First-principles data

At the r2SCAN level, Zn₂Be₃Te₅ (Cmc2₁, No. 36) shows a bulk modulus of 55 GPa.

According to r2SCAN+rVV10, GaAlSe₃ (R3m, No. 160) has a bulk modulus of 41 GPa.

According to r2SCAN, SrW4Re2N9 (Amm2) has a bulk modulus of 188 GPa.

According to r2SCAN, LaYO₂(O₂) (Cm, No. 8) has a bulk modulus of 141 GPa.

At the r2SCAN+U+rVV10 level, MnSbS₂Br (C2/m, No. 12) shows a bulk modulus of 41 GPa.

At the r2SCAN level, Ta8N13 (Pm) shows a bulk modulus of 251 GPa.

According to r2SCAN+rVV10, Mg₇Zn₂As₂Te₆ (P3̄m1, No. 164) has a bulk modulus of 57 GPa.

According to r2SCAN, Fe₂PdAl₂B₂ (Cmmm, No. 65) has a bulk modulus of 200 GPa.

At the r2SCAN level, Au₃Cd₃In₄ (Im3̄m, No. 229) (nonmagnetic calculation) shows a bulk modulus of 73 GPa.

At the r2SCAN+rVV10 level, CdZn₂Se₃ (Cc, No. 9) shows a bulk modulus of 63 GPa.

According to r2SCAN, MgNbO₃ (R3c, No. 161) has a bulk modulus of 185 GPa.

At the PBEsol level, Ti₄MoB₂HSe (I4/mcm, No. 140) shows a bulk modulus of 197 GPa.

At the r2SCAN level, BaMn4FeGaAs2 (P4/mmm) shows a bulk modulus of 68 GPa.

At the r2SCAN+rVV10 level, ZrSiTe (P4/nmm, No. 129) shows a bulk modulus of 53 GPa. In the lab, it shows a bulk modulus of 40.9 GPa (single crystal, high-pressure single-crystal X-ray diffraction).

According to r2SCAN+D4, CrTe₃ (P1̄, No. 2) has a bulk modulus of 26 GPa.

According to r2SCAN, GdCd₁₁O₇NS₄ (P1, No. 1) has a bulk modulus of 85 GPa.

At the r2SCAN+rVV10 level, CaPtTeO₆ (P312, No. 149) shows a bulk modulus of 120 GPa.

At the r2SCAN level, CsLiTi₂Ir₁₁Sb₂ (P4/mmm, No. 123) shows a bulk modulus of 104 GPa.

At the r2SCAN+rVV10 level, La₃Bi₅O₈I₄Cl₄ (Pmm2, No. 25) shows a bulk modulus of 44 GPa.

According to r2SCAN+U, Zn₂VF₆ (P4₂/mnm, No. 136) has a bulk modulus of 114 GPa.

According to r2SCAN, ReRu2Ir (Cmcm) has a bulk modulus of 373 GPa.

According to r2SCAN+rVV10, PtTe6 (R-3) has a bulk modulus of 62 GPa.

According to r2SCAN, HfTi2N3 (P63/mmc) has a bulk modulus of 287 GPa.

According to r2SCAN, Ta₃Re₂C (P4₁32, No. 213) has a bulk modulus of 300 GPa.